| Crystal | Space group | System | observed | Method | Remark | Result |
|---|---|---|---|---|---|---|
| Al$_4$NPAs$_2$ | P$\bar{4}$2m | - | - | DFT-r2SCAN | - | volume 18.4 Å³/atom |
| rock-salt ScSe | Fm-3m | - | - | DFT (LDA) | without LO-TO splitting | highest zone-center phonon frequency 258 cm-1 |
| intermetallic W$_3$IrPt$_2$ | P4/mmm | - | - | OFR2 | doubtful: the average over energy may be far from the value at the Fermi level itself, and can even change the other way | density of states within about 0.2 eV of the Fermi level 0.673 states/eV per atom |
| RuRhPt2 | P4/mmm | - | - | rSCAN | - | calculated band gap 0.00 eV |
| LaIrGe$_3$ (lanthanum iridium germanide) | I4mm | - | - | DFT-r2SCAN | - | formation energy -0.77 eV/atom |
| Ta$_4$GaSiN$_2$ | P$\bar{6}$m2 | - | - | HSE12 | - | density of states within about 0.2 eV of the Fermi level 0.275 states/eV per atom |
| RbKNaAs | F-43m | on the lattice of RbKNaSb | - | PBE0 | - | calculated band gap 1.22 eV |
| Ta2CSe2 | R-3m | - | - | rVV10 | - | lowest optical phonon at the zone centre (negative if imaginary) 96.19 cm⁻¹ |
| TiPdGe (titanium palladium germanide) | F$\bar{4}$3m | - | - | DFT-r2SCAN | - | highest zone-centre vibration of the computed cell 267.6 cm⁻¹ |
| LaRh2B2N | I4/mmm | - | - | r²SCAN-L | - | volume 12.7 Å³/atom |
| BaCd$_2$CuO$_4$ (barium cadmium copper oxide) | Amm2 | - | - | DFT-r2SCAN | - | mean distance from Cd to its 4 nearest neighbours 2.179 Å |
| hawleyite (cadmium monosulfide) | - | [110]–[001] shear strain: +3% | CdS (F-43m): highest zone-centre phonon = 246 cm⁻¹ (film, 4.1 nm, 100 K, in situ resonant Raman) | DFT-PBEsol | without LO-TO splitting | highest zone-center phonon frequency 233 cm-1 |
| Li$_2$TlPO$_4$ | I$\bar{4}$2m | - | - | SevenNet-l3i5+D3(BJ) (machine-learned potential) | without LO-TO splitting | highest zone-center phonon frequency 931 cm-1 |
| Ge$_2$Sn$_5$Si | Cmm2 | +3% biaxial strain parallel to (001) | - | DFT-r2SCAN | - | lattice constant a 4.518 Å; lattice constant b 11.45 Å; lattice constant c 10.09 Å; density 4.881 g/cm³; mean distance to the nearest neighbour 2.648 Å; shortest distance from Si to its first shell of neighbours 2.657 Å |
| Ba2CuAgO8 | P1 | - | - | DFT-HSE06 | doubtful: two programs disagree under PBEsol | lattice constant c 6.478 Å |
| MgCu2Ga2S5 | Cm | - | - | DFT-PBEsol | - | transverse speed of sound in a polycrystal 2.744 km/s; elastic Debye temperature 343.0 K |
| Ga$_3$AlN$_2$Sb$_2$ | P3m1 | - | - | DFT-PBEsol | doubtful: it relaxed to a cell whose proportions differ from the given one's by over 8% | lowest optical phonon at the zone centre (negative if imaginary) -30.17 cm⁻¹ |
| Cu$_2$ZnSiSe$_4$ (copper zinc silicon selenide) | I$\bar{4}$2m | - | - | DFT-PBEsol | - | formation energy -0.38 eV/atom |
| BaCa$_3$Ir$_2$Ag$_2$N$_2$ | Fmmm | - | - | DFT-r2SCAN | - | mean distance from Ca to its 2 nearest neighbours 2.576 Å |
| intermetallic YGa | Cmcm | - | - | DFT-HSE06 | without LO-TO splitting | highest zone-center phonon frequency 209 cm-1 |
| In$_2$PbBr$_2$I$_2$ | C2/m | - | - | CHGNet 0.3.0 (machine-learned potential) | - | volume 39.7 Å³/atom |
| La$_2$GaSi$_3$ (lanthanum gallium silicide) | Pmm2 | - | - | DFT-HSE06 | - | formation energy -0.73 eV/atom |
| delafossite copper aluminum dioxide | R$\bar{3}$m | - | - | DFT-PBEsol | - | formation energy -2.16 eV/atom |
| HfAlB4 | P6/mmm | 2 + 2 superlattice | - | r²SCAN+SOC | - | volume 9.2 Å³/atom |
| Ta$_2$Ti$_2$MoP$_5$ (tantalum titanium molybdenum phosphide) | P$\bar{6}$m2 | - | - | DFT-PBEsol | - | bulk modulus 184 GPa |
| TiNbNi2Zn2 | P-3m1 | - | - | SevenNet-0 (machine-learned potential) | - | bulk modulus 157 GPa |
| HgZn$_3$Te$_4$ (mercury zinc telluride) | Cm | - | - | Stillinger-Weber (force field) | - | shear modulus (Hill average) 19.81 GPa; Young's modulus (Hill average) 52.81 GPa; highest zone-centre vibration of the computed cell 272.3 cm⁻¹; Poisson's ratio (Hill average) 0.333; longitudinal speed of sound in a polycrystal 3.527 km/s; transverse speed of sound in a polycrystal 1.765 km/s |
| intermetallic WRh$_3$ | P6$_3$/mmc | - | - | DFT-r2SCAN | doubtful | density of states within about 0.2 eV of the Fermi level 0.734 states/eV per atom |
| intermetallic Y$_3$Zn | P4/mmm | - | - | optB86b-vdW | - | density of states within about 0.4 eV of the Fermi level 1.254 states/eV per atom |
| In$_2$N (indium nitride) | R$\bar{3}$m | - | - | AM05 | - | density of states within about 0.2 eV of the Fermi level 0.269 states/eV per atom |
| AlN | Fm-3m | -3.6% biaxial strain in the (001) plane | - | PET-OMat-S (machine-learned potential) | - | energy relative to the unstrained cell 33.64 meV/atom; mean in-plane stress, positive in tension -19.88 GPa |
| cubic ScInF6 | Fm-3m | - | - | GW (G0W0@HSE06) | - | calculated band gap 10.63 eV |